First-principles data

AlIn₂P₃(010) surface [Imm2, #44], slab thickness = 18.2 Å / PBE+D3(BJ) / E_vac − E_VBM 5.2 eV
Fe2AsI, Te substituting for As in a sheet, 11.1% Te / PBE / thickness between the outermost atoms 3.856 Å / mean distance between the dopant and its 4 nearest neighbours 2.607 Å / areal strain based on area per atom 0.427 %
Ta₂Nb₄C₃(110) surface [C2/m, #12], slab thickness = 9.2 Å / PBE / density of states within about 0.2 eV of the Fermi energy 0.593 states/eV per atom
Ge2STe [Cm], (010) surface, 4.0 Å film / HSE03 / electron affinity (EA) 3.8 eV
orthorhombic WP(001) surface, slab thickness = 12.5 Å / r2SCAN+rVV10 (remark: doubtful: it includes the strain energy of another functional's geometry) / specific surface energy 2.7 J m-2
sphalerite-type CdSe / WC / hole effective mass (harmonic mean over directions) 0.124 mₑ; vs measured: CdSe (P63mc): hole mass 0.6 m_e (density-of-states)
Ba2TiPbO6 [P4mm], neutral F interstitial, 30-atom cell, from the pure elements / SevenNet-l3i5 (machine-learned potential) / defect formation enthalpy ΔH_f -0.8 eV
MoWNb(010) surface [Fmm2, #42], slab thickness = 11.3 Å / PBE / work function 4.7 eV
CdZn₂Mg₉O₁₂ [C2/m, #12] / MACE-MPA-0 (machine-learned potential) / volume 10 Å^3/atom
NiVSi [F4̄3m, #216] / PBEsol / formation energy per atom -0.4 eV atom⁻¹
GaGdO₃ [C2/m, #12] / PBEsol / formation energy per atom -2.7 eV atom⁻¹
Hf₂SSe₂Te [P3m1, #156], Cl-on-S substitution (Cl_S), Cl doping level: 25% / r2SCAN+D3(BJ) / lattice parameter a 3.752 Å / length of lattice vector c 12.60 Å / mean distance between the dopant and its 3 nearest neighbours 2.694 Å / volumetric strain based on volume per atom -0.181 %
cubic KBH₄(110) surface [F4̄3m, #216], slab thickness = 9.5 Å / r2SCAN / E_vac − E_VBM 6.8 eV
B2 AlRh(110) surface, slab thickness = 10.6 Å / PBE / mean distance to the closest neighbouring atom 2.562 Å / separation of the film's two opposite outermost atomic planes 8.668 Å / shortest interatomic distance d_min 2.515 Å
Ti₄BNS₂ [P3̄m1, #164], neutral B-site vacancy (V_B), cell size N_atoms = 32 / PBEsol / average outward displacement of the defect's nearest neighbors 0.038 Å / largest displacement of a host atom 0.038 Å
SbAsO₄ [P2₁/m, #11], ultrathin sheet, N = 2 layers / rev-vdW-DF2 / electron affinity (EA) 3.5 eV
Al₃As₂Sb [P3m1, #156] / HSE06@PBE / computed smallest valence-to-conduction band gap at the same k-point 1.257 eV
SnCu₂Au(100) surface [Ama2, #40], slab thickness = 8.9 Å / PW91 (remark: doubtful: it includes the strain energy of another functional's geometry) / specific surface energy 0.9 J m-2
MoHfN₂ [P6̄m2, #187] / PBEsol / incompressibility 313 GPa
In₅As₄Sb [Cm, #8], neutral Sb self-interstitial (Sbᵢ), 30-atom cell, μ_i = μ_i(pure element) / WC (remark: doubtful: it includes the strain energy of another functional's geometry) / defect formation enthalpy ΔH_f 2.5 eV
Na3Bi [Fm-3m], (110) surface, 10.7 Å film / PBEsol / work function 3.3 eV
Ge₃N₄, (0001) thin film, thickness of about 8 Å, with substitution of the outermost N by As / LDA / computed smallest valence-to-conduction band gap at the same k-point 0.917 eV
BN [F4̄3m, #216] / SevenNet-0 (machine-learned potential) / volume 6 Å^3/atom; vs measured: volume 5.91 Å³/atom (diffraction)
ZnO(101̄0) surface, slab thickness = 8.4 Å / GLLB-SC / computed smallest valence-to-conduction band gap at the same k-point 2.660 eV; vs measured: bulk ZnO (P63mc): band gap 3.37 eV (300 K)
Si₂GeSn [P3m1, #156], neutral Sn on the Si site (Sn_Si) (next to 3 Ge and 1 Si), 32-atom cell, μ_i = μ_i(pure element) / PBE (remark: doubtful: it includes the strain energy of another functional's geometry) / defect formation enthalpy ΔH_f 0.3 eV
Nb₂CAs MAX phase, O-on-C substitution (O_C), 1/8 substitution / r2SCAN / density of states within about 0.4 eV of the Fermi energy 0.376 states/eV per atom
Mo2S2SeTe [P3m1], P substituting for Se, 1 in 4 / PET-OMat-S+D3(BJ) (machine-learned potential) / energy of substitution 1.0 eV
Ge3Si3N8 [Pm], neutral N vacancy (site 6 of 8), 28-atom cell / PBE (remark: doubtful) / M_tot per cell 0.167 μB / maximum local spin moment 0.015 μB
KBr [R3̄m, #166], at a (111) biaxial strain of -2.4% / PBE+D3(BJ) / computed width of the largest electronic gap close to E_F 4.477 eV / computed energy separation between the highest filled and lowest empty states 4.477 eV; vs measured: unstrained KBr (phase not stated): band gap 7.4 eV (from Wannier series limit, n=1 and 2 lines, optical exciton series)
HgZnC2O6 [R-3], Ag substituting for Hg, 1 in 4 / SevenNet-0 (machine-learned potential) / energy of substitution 0.5 eV
C(111) surface [Fd3̄m, #227], film thickness: 4.1 Å, termination: H / HSE06 / computed band-gap energy 3.8 eV; vs measured: bulk C (diamond, Fd-3m): band gap 5.3 eV (0 K)
SnSi3Ge4 [P-43m] / PBEsol / formation energy per atom 0.1 eV atom⁻¹